DFT results

PBE gives Cd2SnSe2Te (P3m1, trigonal) a calculated E_gap of 0.00 eV. PBE+D3(BJ) gives Ba3ZnP2S (P4/mmm, tetragonal) (external pressure of 1.5 GPa) a frequency of the lowest Γ-point optical mode (negative values denote imaginary frequencies) of 16.52 1/cm. mBJ predicts that SrFe2HfO6 (R3, rhombohedral) (+3% isotropic strain within the (0001) plane) has a calculated direct band gap of 2.573 eV. r2SCAN gives Na2NiP2O7 (C2/c, monoclinic) a magnetization M of 0.17 μB per atom. HSE06 predicts that CdCr2S4 thiospinel has a magnetization M of 0.86 μB per atom. In experiments on it, the saturation moment per atom is 0.8286 μB (single crystal, 4.5 K, SQUID magnetometry at 1 T). LDA gives Sb2Te3 (Pnma, orthorhombic) (remark: doubtful: it includes the strain energy of another functional's geometry) a formation energy of -0.06 eV/atom. Experimentally, Sb2Te3 (R-3m) has a formation enthalpy of -13.9 kcal/mol, or -0.121 eV/atom (298 K, EMF). revTPSS gives Nb3MoRu5Co3 (Pmm2, orthorhombic) (+2% [001] uniaxial strain, lateral dimensions fixed) a density of states within about 0.4 eV of the Fermi energy of 1.045 states/eV per atom, an E(ε) − E(0) of 6.227 meV per atom and a uniaxial normal stress (compression negative) of 7.223 GPa. PBE predicts that MnGeO3 (R3c, rhombohedral) has an a of 5.189 Å, a length of lattice vector c of 13.32 Å, a mass density of 5.630 g/cm^3 and a mean NN distance of 1.939 Å. In experiments on MnGeO3 (orthopyroxene (enstatite type), Pbca), the density is 4.777 g/cm³ (X-ray lattice constants).